Simulation summary

Task: estimate the WC result for BaSiS3 (C2/m).
Answer: average volume per atom 24.1 Å³ per atom

Task: estimate the r2SCAN result for Ga2In4AsSb5 (Pmm2).
Answer: average volume per atom 31.9 Å³ per atom

Task: estimate the PET-MAD-S 1.6 (machine-learned potential) result for Ti3CuZn2CdSi2 (Amm2).
Answer: average volume per atom 15.1 Å³ per atom

Q: What does SevenNet-0 (machine-learned potential) give for the copper mercury lead selenide Cu2HgPbSe4 (Amm2)?
A: The average volume per atom is 26.5 Å³ per atom.

Task: estimate the HSE06 result for the indium gallium aluminum antimonide InGa4AlSb6 (Cm).
Answer: average volume per atom 29.9 Å³ per atom

Q: What does MACE-MPA-0 (machine-learned potential) give for BaSr2TiAl2O9 (P-3m1)?
A: The average volume per atom is 12.0 Å³ per atom.

Q: What does PBEsol give for Heusler TiNi2Al?
A: The average volume per atom is 12.4 Å³ per atom.

Task: estimate the N12 result for the Ta-Nb-W-Mo compound TaNb5W4Mo2 (I4mm).
Answer: average volume per atom 16.5 Å³ per atom

Task: estimate the PET-OMat-S (machine-learned potential) result for the Mg-Y-Cu compound Mg2Y2Cu (Ibam).
Answer: average volume per atom 24.1 Å³ per atom

Task: estimate the rev-vdW-DF2 result for SrO4Cl2 (Ccce).
Answer: average volume per atom 15.8 Å³ per atom
Experiment gives it a volume of 16.28 Å³/atom (293 K, diffraction).

Q: What does r2SCAN+rVV10 give for Sr3CoC3PN2 (Pm)?
A: The average volume per atom is 18.9 Å³ per atom.

Task: estimate the r2SCAN result for the Au-Ag-In compound Au5Ag2In3 (C2/c).
Answer: average volume per atom 19.5 Å³ per atom

Q: What does r2SCAN give for the Pd-Ni-Cu compound PdNi4Cu4 (I4/mmm)?
A: The average volume per atom is 11.4 Å³ per atom.

Task: estimate the PBEsol result for Ta3W5 (R32).
Answer: average volume per atom 16.6 Å³ per atom

Task: estimate the PET-OMat-S (machine-learned potential) result for the V-Rh-Ga compound V2RhGa (I4/mmm).
Answer: average volume per atom 13.7 Å³ per atom

Task: estimate the r2SCAN result for Ag2Cu2Pd (Amm2).
Answer: average volume per atom 14.5 Å³ per atom

Task: estimate the PET-MAD-S 1.6 (machine-learned potential) result for Zn4SSePoTe (I-4).
Answer: average volume per atom 25.4 Å³ per atom

Task: estimate the SevenNet-l3i5 (machine-learned potential) result for Cu2Ge3O8 (C2/m) (remark: not the ground state).
Answer: average volume per atom 10.8 Å³ per atom

Q: What does r2SCAN+D3(BJ) give for Lu4SiCCl4 (P2/m)?
A: The average volume per atom is 22.0 Å³ per atom.

Q: What does PBEsol give for In4AlP3Sb2 (Imm2) (remark: doubtful: it relaxed to a cell whose proportions differ from the given one's by over 8%)?
A: The average volume per atom is 27.7 Å³ per atom.

Q: What does r2SCAN give for the Co-Cu compound Co3Cu5 (Fmmm)?
A: The average volume per atom is 11.3 Å³ per atom.

Task: estimate the r2SCAN result for the mercury zinc sulfide Hg3ZnS4 (Cm).
Answer: average volume per atom 24.2 Å³ per atom

Task: estimate the GAM result for the Ag-Sn compound Ag7Sn3 (C2/m).
Answer: average volume per atom 20.7 Å³ per atom

Q: What does HSE06 give for the copper gold aluminum selenide CuAuAl2Se4 (I-4)?
A: The average volume per atom is 23.0 Å³ per atom.